Simulation summary

Formula; Symmetry; experiment; Method; Bulk modulus [GPa]
Ta3W2; I4/mmm, tetragonal; Ta0.6W0.4 (alloy, Im-3m): bulk modulus = 237.9 GPa (298 K, ultrasonic pulse superposition); r²SCAN+rVV10; 246
AlGeNaSn4; P1, triclinic; -; r²SCAN+rVV10; 45
AgCu7P16; P1, triclinic; -; DFT-r2SCAN; 94
GeMoSi3Ti; P4mm, tetragonal; -; DFT-r2SCAN; 167